Calculated properties

PdTe in R3m by DFT-r2SCAN → width of the hyperbolic range of photon energy 0.00 eV, chroma C* 3, lightness L* 82, redness a* -2, yellowness b* 2, least plasma energy over polarisations 2.59 eV
NaCl-type BaS by DFT-r2SCAN → mean electron mass 0.45 m_e
AlCaMg in Imma by r2SCAN, for the best-conducting or the mean polarisation → energy of the lowest plasmon for the best-conducting or the mean polarisation 11.59 eV
HPTc2 in P6_3/mmc by DFT-r2SCAN → energy of formation -0.30 eV/atom
NbTc in Pm-3m by DFT-r2SCAN → volume 16.0 Å³/atom
RbIO3 in R3m by DFT-r2SCAN → electronic permittivity 3.31, lowest optical vibration at Γ 78 cm⁻¹, highest vibration at Γ, with the longitudinal shift 807 cm⁻¹, mean frequency of the polar vibrations 95 cm⁻¹
C2GaV3 in P6_3/mmc by DFT-r2SCAN → width of the hyperbolic range of photon energy 0.00 eV, chroma C* 1, lightness L* 75, redness a* 1, yellowness b* 0.00, least plasma energy over polarisations 1.88 eV
AsBa2Na in R-3m by DFT-HSE06 → energy of formation -0.76 eV/atom
FNaO3U in R3m by r2SCAN+rVV10 → density 7.22 g/cm³, energy above competing phases 17 meV/atom, cohesive energy 5.92 eV/atom
B3CsO8W in P1 by DFT-r2SCAN → net moment 0.00 μB/atom
Cs2FH4HgRb in I4/mcm by the Wannier-Mott model (on r2SCAN's masses and permittivity) → binding energy of the exciton by the Wannier-Mott model 0.417 eV, radius of the exciton by the Wannier-Mott model 5.6 Å
LiCrSn2Se6 in P-31m by r2SCAN+rVV10 → mean electron mass 0.77 m_e
CdCu2Ga2Te5 in C2 by DFT-HSE06 → calculated band gap 1.21 eV
L12 Ga3Lu by DFT-r2SCAN → density 8.84 g/cm³, energy above competing phases -25 meV/atom, cohesive energy 3.71 eV/atom, states at Fermi level 0.41 per eV per atom
AgS6Ti3 in R-3 by r2SCAN+rVV10 → energy of formation -1.36 eV/atom
Hg6MgZr in Fm-3m by PBEsol with the coupling to phonons → Sommerfeld coefficient γ 17.58 mJ/(mol K²)
CuTe2 in P-3m1 by r2SCAN+rVV10 → states at Fermi level 0.495 per eV per atom
Br13Cs2P3Zn10 in Pc by r2SCAN+rVV10 → net moment 0.00 μB/atom
AsBa2Cl in I4_1/amd by r2SCAN+rVV10 → energy of formation -2.03 eV/atom
Bi4Si9O24 in P-6 by DFT-r2SCAN → calculated least direct gap 4.79 eV
karrooite (MgTi2O5) in Cmcm by r2SCAN+rVV10 → energy of formation -3.32 eV/atom; vs measured: formation enthalpy = -2509 kJ/mol, or -3.251 eV/atom (298 K, NIST-JANAF thermochemical tables)
OSn in Pnma by optB86b-vdW → net moment 0.00 μB/atom
AgPd3O3 in Pmm2 by DFT-r2SCAN → net moment 0.00 μB/atom
CaF6Pb2 in P-3m1 by DFT-r2SCAN → density 6.54 g/cm³, cohesive energy 4.54 eV/atom
MgRuSnTi in F-43m by DFT-r2SCAN → calculated Kane energy of the transition across the least direct gap 0.13 eV
GeInLiS4 in I-4 by r2SCAN+rVV10 → volume 22.3 Å³/atom
Be2F6Ge in C2 by r2SCAN+rVV10 → density 3.09 g/cm³, energy above competing phases 47 meV/atom, cohesive energy 4.95 eV/atom
B2CaO4 in I-4 by DFT-r2SCAN → density 3.16 g/cm³, energy above competing phases 93 meV/atom, cohesive energy 6.53 eV/atom; vs measured: B2CaO4 (calciborite, Pccn): density = 2.88 g/cm³
Fe2OsSb3Ta3 in I-4m2 by DFT-r2SCAN → net moment 0.00 μB/atom
Bi2CdO6Sn in Pc by DFT-r2SCAN → net moment 0.00 μB/atom
K2Pb2Se3 in I2_13 by DFT-r2SCAN → volume 31.1 Å³/atom
M-Nb2O5 by DFT-r2SCAN → calculated Kane energy of the transition across the least direct gap 0.00 eV